Simulation summary

PdAuCoSn2 [P3m1]
functional: RPA@r2SCAN
energy of formation: -0.16 eV/atom

Mg3ZnO4 [Pm]
functional: DFT (LDA)
remark: doubtful: it includes the strain energy of another functional's geometry
energy of formation: -2.61 eV/atom

ZrRhPdCu [Pmmm]
functional: DFT (PBEsol)
energy of formation: -0.65 eV/atom

YCoF6 [R-3]
functional: DFT (PBEsol)
energy of formation: -2.88 eV/atom

K2CdGeS4 [I-4]
functional: MACE-MPA-0 (machine-learned potential)
energy of formation: -0.85 eV/atom

HfPtS2Se2 [P3m1]
functional: RPA@r2SCAN
energy of formation: -1.03 eV/atom

BaNi2Sn2O7 [I4/mmm]
functional: hybrid DFT (HSE06)
remark: not the ground state
energy of formation: -1.80 eV/atom

Zr6PdIn [Pm-3]
functional: PET-MAD-S 1.6 (machine-learned potential)
energy of formation: -0.28 eV/atom

SrZn2GaSi [I4mm]
functional: DFT (PBEsol)
energy of formation: -0.38 eV/atom

CoSi2 [P4/mmm]
functional: OFR2
energy of formation: -0.32 eV/atom
measured: CoSi2 (Fm-3m): formation enthalpy = -98.7 kJ/mol (powder, 298 K, Knudsen effusion mass spectrometry)

SrInAlTe2Se2 [Pnc2]
functional: r2SCAN+D3(BJ)-ATM
energy of formation: -1.13 eV/atom

Ti2Ta4N3 [Cm]
functional: hybrid DFT (HSE06)
remark: doubtful: it includes the strain energy of another functional's geometry
energy of formation: -1.20 eV/atom

Mg3STe2 [P-3m1]
functional: DFT (r2SCAN)
energy of formation: -1.15 eV/atom

GaSb6P2As5 [R3m]
functional: DFT (r2SCAN)
energy of formation: 0.17 eV/atom

CrBiO4 [C2/c]
functional: mBEEF
remark: doubtful: it includes the strain energy of another functional's geometry
energy of formation: -1.63 eV/atom

SrS3 [Pc]
functional: DFT (r2SCAN)
energy of formation: -1.23 eV/atom

Zr3Ir2CuAl3 [P-62m]
functional: MS2
remark: doubtful: it includes the strain energy of another functional's geometry
energy of formation: -0.76 eV/atom

SrSi2 [P63mc]
functional: PET-MAD-S 1.6 (machine-learned potential)
energy of formation: -0.38 eV/atom
measured: SrSi2 (I41/amd): formation enthalpy = -120.9 kJ/mol (298 K, Knudsen effusion mass spectrometry and weight loss)

Mg2Y2Cu2AsP3 [Cm]
functional: DFT (r2SCAN)
energy of formation: -1.04 eV/atom

HfNbPd [P4/nmm]
functional: DFT (r2SCAN)
energy of formation: -0.45 eV/atom

ScAuOSe [Cmme]
functional: rev-vdW-DF2
remark: doubtful: it includes the strain energy of another functional's geometry
energy of formation: -1.82 eV/atom

HfWZn4 [F-43m]
functional: DFT (r2SCAN)
energy of formation: -0.11 eV/atom

Ca2AuMg [P4/mmm]
functional: r2SCAN+SOC
energy of formation: -0.39 eV/atom

Cu2IrAg [Pmmm]
functional: DFT (r2SCAN)
energy of formation: 0.21 eV/atom

In2Al4P3Sb3 [P3m1]
functional: DFT (r2SCAN)
energy of formation: -0.35 eV/atom

RhAl2In [I-4m2]
functional: vdW-DF2
energy of formation: -0.12 eV/atom

CsScTe2 [P63/mmc]
functional: DFT (r2SCAN)
energy of formation: -1.48 eV/atom

Sn2TaSe4Te2 [P3m1]
functional: HSE06+D3(BJ)
energy of formation: -0.40 eV/atom

Ca2Si3O8 [C2/m]
functional: SevenNet-0 (machine-learned potential)
energy of formation: -2.84 eV/atom

Hf2Zr3NbN6 [P-62m]
functional: DFT (r2SCAN)
energy of formation: -1.78 eV/atom

In2Si2O7 [C2/m]
functional: hybrid DFT (HSE06)
energy of formation: -2.35 eV/atom

Cd4SSe3 [R-3m]
functional: DFT (r2SCAN)
energy of formation: -0.68 eV/atom